compound  symmetry  system  functional  theoretical E_gap [eV]  expt.
RbOs2O6 beta-pyrochlore  -  -  MS2  0.00  band gap 0 eV (a metal, no gap)
LiEuPSe4  Ama2, No. 40  -  r2SCANh  1.01  optical gap 2.0 eV (at an unstated temperature)
ZrSeS  P3m1, No. 156  on the r2SCAN+rVV10 structure  LC-ωPBE  5.71  ZrSeS (alloy, P-3m1): band gap 1.32 eV (optical absorption)
Tl2BiP2S7  C2/c, No. 15  on the r2SCAN+rVV10 structure  DD-r2SCANH with spin-orbit coupling  2.53  -
Na2SrGeS4  R3c  on the r2SCAN structure  HSE06 with spin-orbit coupling  3.82  band gap 3.8 eV (powder, optical absorption edge)
cubic cesium lead trichloride  Pm-3m, No. 221  on the r2SCAN+rVV10 structure  PBE0  3.29  -
tetragonal sodium tetrahydroborate  P42/nmc, No. 137  -  r2SCAN  6.82  -
olivine-type beryllium aluminum oxide  -  on the r2SCAN structure  G0W0 from r2SCAN  9.98  band gap 9.0 eV (single crystal, 300 K, estimate from VUV reflection and luminescence excitation spectra)